{"formula": "SnS2 (tin sulfide)", "sg": "No. 205", "experiment": "SnS2 (P-3m1): band gap 2.28 eV (single crystal, XPS and inverse photoemission)", "xc": "r2SCAN+rVV10", "calculated band gap [eV]": 0.3}
{"formula": "SrCa2Sb2 (strontium calcium antimonide)", "sg": "No. 164", "case": "on the lattice of SrCa2As2", "xc": "N12-SX", "calculated band gap [eV]": 1.5}
{"formula": "Po3Se2S4", "sg": "No. 1", "xc": "LDA", "remark": "doubtful: it relaxed to a cell whose proportions differ from the given one's by over 8%", "calculated band gap [eV]": 0.5}
{"formula": "WMo2Se2Te4", "sg": "No. 187", "case": "-3% biaxial strain in the (0001) plane", "xc": "HSE06", "calculated band gap [eV]": 1.0}
{"formula": "Ta-W-Mo compound TaW2Mo", "sg": "No. 6", "xc": "HSE06", "calculated band gap [eV]": 0.0}
{"formula": "SrCuSb (strontium copper antimonide)", "sg": "No. 194", "xc": "HSE06", "calculated band gap [eV]": 0.5}
{"formula": "CaF2 (calcium fluoride)", "sg": "No. 225", "case": "+1% uniaxial strain along [110]", "experiment": "unstrained CaF2 (Fm-3m): band gap 12.6 eV", "xc": "HISS", "calculated band gap [eV]": 10.6}
{"formula": "BaGe2 (barium germanide)", "sg": "No. 164", "case": "on the lattice of BaSi2", "experiment": "unstrained BaGe2 (orthorhombic, Pnma): band gap 1.0 eV", "xc": "HISS", "calculated band gap [eV]": 0.0}